## Na1 Rh1 Te2 [R3m, no. 160]
PET-OMat-S (machine-learned potential) results
cell volume per atom: 26.2 A^3/atom

## Bi1 In1 Na2 Te4 [P2/m, no. 10]
MS1 results
heat of formation: -0.55 eV atom⁻¹

## Mn3 Nb2 Ti1 [P4/mmm, no. 123]
r²SCAN results
remark: without LO-TO splitting
highest phonon wavenumber at q = 0 (without LO–TO splitting): 310 1/cm

## 2H-barium nickel trioxide [P6_3/mmc, no. 194], [0001] axis strained by -3%, remaining dimensions unchanged
HSE06 results
minimum optical phonon frequency ω_min at the Γ point (imaginary modes negative): 51.51 1/cm

## RbCO3 [R-3c], -2.4% biaxial strain in the (11-20) plane
GGA-PBEsol results
remark: doubtful: the result may have an error that comes from the set-up or the analysis; without LO-TO splitting
highest phonon wavenumber at q = 0 (without LO–TO splitting): 1438 1/cm

## Cl1 Na1 Pb1 Se1 [R3m, no. 160]
DD-r2SCANH results
computed E_g (direct): 3.246 eV

## Ga1 Nb1 Ru3 Ti1 [Amm2, no. 38], uniaxial [001] strain of -3%
HSE06 results
cell volume per atom: 14.2 A^3/atom

## Ge1 Hg1 Se2 [R3m, no. 160], fixed SnHgSe2 cell
HSE06 results
computed E_g (direct): 0.878 eV

## AgInS2 [P3m1]
r²SCAN results
cell volume per atom: 21.7 A^3/atom
observed: AgInS2 (R-3m): volume = 19.76 Å³/atom (diffraction)

## O2 Pb1 Ti1 Zr1 [Cmcm, no. 63]
HSE12s results
remark: doubtful: the cell isn't fully relaxed
density of electronic states g(E) within roughly 0.2 eV on either side of the Fermi level: 0.189 states/eV per atom
spin polarization near the Fermi level: 32.47 %
largest local magnetic moment (spin contribution): 0.891 Bohr magnetons

## Ag3 K3 P2 [R-3m, no. 166]
MACE-MPA-0 (machine-learned potential) results
B_0: 24 GPa

## Nb3Mo5 [Im-3m]
LDA results
minimum optical phonon frequency ω_min at the Γ point (imaginary modes negative): 161.0 1/cm